GaAlN2, (11-20) film, about 8 Å thick, with B for the outermost Ga by LDA -> calculated smallest direct gap 2.158 eV
2H-SnS2 (P-3m1), sheet, 2 layers by PBE+D3(BJ) -> calculated smallest direct gap 1.689 eV [lab value: bulk SnS2 (CdI2 type, P-3m1): smallest direct gap 2.88 eV (single crystal, forbidden direct transitions, optical absorption)]
thortveitite (Sc2Si2O7) (C2/m), (110) surface, 10.2 Å film by LDA -> calculated smallest direct gap 4.006 eV
PdBa₂O₃ (Immm), (0 1 0) surface plane, 4.1 Å thick by r2SCAN+rVV10 -> calculated smallest direct gap 1.205 eV
CuPt-ordered In₀.₅Ga₀.₅Sb, (11-20) surface plane, 9.1 Å thick by SCAN -> calculated smallest direct gap 0.878 eV [lab value: bulk In0.5Ga0.5Sb (alloy, F-43m): band gap 0.43 eV]
4H-SiC, (10-10) surface plane, 10.7 Å layer with hydrogen surface passivation by LAK -> calculated smallest direct gap 3.390 eV [lab value: bulk SiC (3C, F-43m): smallest direct gap 6.0 eV (298 K)]
AlGa₂PAs₂ (Imm2), (0 1 0) surface plane, 4.0 Å thick by HSE06@PBE -> calculated smallest direct gap 2.526 eV
PbS, (001) film, thickness ≈ 15 Å, Zn substituted for the outermost Pb by HSE (remark: doubtful: the gap is so narrow that the bands may be crossed or inverted) -> calculated smallest direct gap 0.904 eV
ordered PtSe₀.₂₅S₁.₇₅ (P3m1), sheet, layer count 1 by HSE03 -> calculated smallest direct gap 2.522 eV
GeSi₅ (Imm2), (1 0 0) surface plane, 3.9 Å layer with hydrogen surface passivation by GGA-PBE -> calculated smallest direct gap 2.152 eV
MgIn2HfO6 (P-3m1) by HSE06@PBE -> calculated smallest direct gap 2.981 eV
AsSbCl3I3 (P3), sheet, 2 layers by r2SCAN+rVV10 -> calculated smallest direct gap 2.821 eV
rhombohedral WS₂, sheet, layer count 1 by HSE06@PBE -> calculated smallest direct gap 2.411 eV [lab value: bulk WS2 (3R, R3m): smallest direct gap 2.06 eV (77 K, A exciton transition energy, exciton binding not added)]
ordered In₀.₅Al₀.₅N (R3m), (11-20) surface plane, 6.6 Å thick by HSE06@PBE -> calculated smallest direct gap 2.211 eV [lab value: In0.5Al0.5N (alloy, wurtzite, P63mc): optical gap 2.56 eV (film, sputtered on sapphire, degenerate n-type 10^20-10^21 cm-3, Burstein-Moss shifted)]
ordered PbS₀.₅Se₀.₅ (P3m1), (11-20) surface plane, 10.1 Å thick by r²SCAN -> calculated smallest direct gap 1.746 eV [lab value: bulk PbS0.5Se0.5 (alloy, Fm-3m): band gap 0.33 eV (300 K)]
NaC (I4₁/acd), (1 1 0) surface plane, 7.2 Å thick by HSE06@PBE -> calculated smallest direct gap 4.586 eV
chalcopyrite AgInS2 (I-42d), (110) surface, 4.2 Å film by r²SCAN -> calculated smallest direct gap 2.550 eV [lab value: bulk AgInS2 (chalcopyrite, I-42d): band gap 1.87 eV (direct)]
WMoSeTe3 (Pm), sheet, 3 layers by rev-vdW-DF2 -> calculated smallest direct gap 0.680 eV
ordered Sc₀.₆Al₀.₄N (I4/mmm), (1 1 0) surface plane, 6.5 Å thick by optB88-vdW -> calculated smallest direct gap 1.067 eV
CdI2-type SnSe₂, sheet, 2 ML by PBE0@PBE -> calculated smallest direct gap 2.244 eV [lab value: bulk SnSe2 (P-3m1): smallest direct gap 1.62 eV (optical measurement)]
tetragonal WMgSr₂O₆, (1 0 0) surface plane, 5.6 Å thick by GGA-PBEsol -> calculated smallest direct gap 2.749 eV [lab value: bulk WMgSr2O6 (I4/m): optical gap 3.6 eV (onset of absorption, approximate)]
MoBaS₄ (I4₁/a), (0 0 1) surface plane, 8.1 Å thick by HSE06@PBE -> calculated smallest direct gap 2.397 eV
ordered InP₀.₅Sb₀.₅, (11-20) film, ≈9-Å-thick layer, film plane {110} in the underlying cubic frame, outermost Sb exchanged for Bi by rVV10 -> calculated smallest direct gap 0.767 eV
wurtzite ZnS (P6₃mc) by r²SCAN -> calculated smallest direct gap 2.866 eV [lab value: band gap 3.91 eV (2H, 2 K, gap at Gamma)]